Computed values

Task: estimate the LDA+U result for TaVO₄ in Cmmm (remark: not the ground state).
Answer: largest local magnetic moment (spin contribution) 1.792 Bohr magnetons

Q: What does PBE give for Ru₃NiGeSi₂ in Pnma?
A: The largest local magnetic moment (spin contribution) is 0.000 Bohr magnetons.

Task: estimate the r²SCAN result for Ca₄ScV₂O₉ in Fmm2.
Answer: largest local magnetic moment (spin contribution) 1.410 Bohr magnetons

Q: What does PBE+U give for Cs2Ni2O3F2 in C2/m?
A: The largest local magnetic moment (spin contribution) is 2.020 Bohr magnetons.

Task: estimate the HSEsol result for a freestanding sheet of HfVTe₄.
Answer: largest local magnetic moment (spin contribution) 1.833 Bohr magnetons

Task: estimate the PBEsol result for NaMnO₂ in P1̄ ((001) plane strained biaxially by -3%, remaining dimensions unchanged).
Answer: largest local magnetic moment (spin contribution) 3.414 Bohr magnetons, strain energy 18.98 meV atom⁻¹ and half-trace of the in-plane stress tensor (compression negative) -9.650 GPa
Measurements on unstrained NaMnO2 (P-1) find an ordered moment of 2.92 μB (for Mn, neutron powder diffraction).

Q: What does PBE+U give for GdBiFe₂O₆ in Pmc2₁?
A: The largest local magnetic moment (spin contribution) is 6.840 Bohr magnetons.

Task: estimate the PBE+U result for MnFe₂Al₂O₇ in Cc.
Answer: largest local magnetic moment (spin contribution) 4.620 Bohr magnetons

Q: What does PBE+U give for Mg₃B₂VO₈ in Pmc2₁?
A: The largest local magnetic moment (spin contribution) is 1.050 Bohr magnetons.

Q: What does PBEsol give for KEuHfWO₆ in F4̄3m (at 4.5 gigapascals)?
A: The largest local magnetic moment (spin contribution) is 6.723 Bohr magnetons.

Task: estimate the WC result for hexagonal Gd₂O₃.
Answer: largest local magnetic moment (spin contribution) 6.896 Bohr magnetons

Task: estimate the LDA result for FeCoC2O6 in R-3 (-2.4% biaxial strain in the (0001) plane, other dimensions held).
Answer: largest local magnetic moment (spin contribution) 3.413 Bohr magnetons and half-trace of the in-plane stress tensor (compression negative) -8.093 GPa

Q: What does PBE give for TaMoO₄ in P2₁/c ([001]–[010] shear strain: +2.25%)?
A: The largest local magnetic moment (spin contribution) is 2.366 Bohr magnetons, the strain energy is 1.674 meV atom⁻¹ and the shear stress is 2.151 GPa.

Q: What does PBE give for V₃Fe₃B in Fd3̄m?
A: The largest local magnetic moment (spin contribution) is 1.670 Bohr magnetons.

Task: estimate the PBE+U result for FeMn₂As₂O₉ in I4cm.
Answer: largest local magnetic moment (spin contribution) 4.540 Bohr magnetons

Q: What does r²SCAN give for Tl₂NiZrTe₄ in I4̄2m?
A: The largest local magnetic moment (spin contribution) is 1.140 Bohr magnetons.

Task: estimate the PBEsol result for MnZnS₂ in Cm ((010)-plane biaxial strain: -2%).
Answer: largest local magnetic moment (spin contribution) 3.947 Bohr magnetons, strain energy 5.571 meV atom⁻¹ and half-trace of the in-plane stress tensor (compression negative) -2.212 GPa

Q: What does PBE+U give for Eu₃Rh₈C₆ in Fmmm?
A: The largest local magnetic moment (spin contribution) is 6.750 Bohr magnetons.

Task: estimate the HSE06 result for Pb₂FeTaO₆ in Fm3̄m (ferromagnetic order).
Answer: largest local magnetic moment (spin contribution) 4.081 Bohr magnetons
Experiment gives Pb2FeTaO6 (alloy, R3m) an ordered moment of 3.08 μB (for Fe, 10 K, neutron powder diffraction).

Task: estimate the PBE result for Sc2MnS4 in Fd-3m (-0.8% uniaxial strain along [001]).
Answer: largest local magnetic moment (spin contribution) 4.062 Bohr magnetons, strain energy 0.226 meV atom⁻¹ and longitudinal stress in uniaxial tension (+) or compression (−) -0.404 GPa
Experiment gives unstrained Sc2MnS4 (cubic spinel, Fd-3m) an ordered moment of 5.27 μB (single crystal, for Mn, 1.38 K, single-crystal neutron diffraction refinement).

Q: What does PBE+U give for Gd₆Ru₂Ga in Immm?
A: The largest local magnetic moment (spin contribution) is 7.010 Bohr magnetons.

Task: estimate the PBE result for a freestanding sheet of RuNiBr₆.
Answer: largest local magnetic moment (spin contribution) 0.000 Bohr magnetons

Task: estimate the MS2 result for La₂TiFeO₆ in R3̄ ((0001)-plane biaxial strain: -1%).
Answer: largest local magnetic moment (spin contribution) 0.000 Bohr magnetons

Q: What does PBEsol+U give for Ti3VO8 in C222?
A: The largest local magnetic moment (spin contribution) is 1.038 Bohr magnetons.

Task: estimate the HSE06 result for Ti₂VS₄Se₂ in P3m1.
Answer: largest local magnetic moment (spin contribution) 1.231 Bohr magnetons

Q: What does HSE03 give for ZrVS₄ in P6̄m2 ((0001)-plane biaxial strain: -1%)?
A: The largest local magnetic moment (spin contribution) is 1.115 Bohr magnetons.

Q: What does PBEsol give for 2H-BaMnO3 in P63/mmc (remark: not the ground state)?
A: The largest local magnetic moment (spin contribution) is 2.393 Bohr magnetons.
As measured, it has an ordered moment of 1.31 μB (for Mn, 1.7 K, neutron powder diffraction).

Q: What does PBE give for Fe₅SiC₂ in Fmm2?
A: The largest local magnetic moment (spin contribution) is 1.470 Bohr magnetons.

Q: What does PBEsol give for alpha-Cr₂O₃?
A: The largest local magnetic moment (spin contribution) is 2.522 Bohr magnetons.
In the lab, Cr2O3 (R-3c) shows an ordered moment of 2.8 μB (corundum, for Cr, neutron diffraction).

Task: estimate the r²SCAN result for CrCo₃Ge₂O₈ in Imma.
Answer: largest local magnetic moment (spin contribution) 3.120 Bohr magnetons

Task: estimate the PBE+U result for Mn₂HfTiO₆ in R3.
Answer: largest local magnetic moment (spin contribution) 4.521 Bohr magnetons

Task: estimate the r²SCAN result for NaAgCrF₆ in P321.
Answer: largest local magnetic moment (spin contribution) 2.720 Bohr magnetons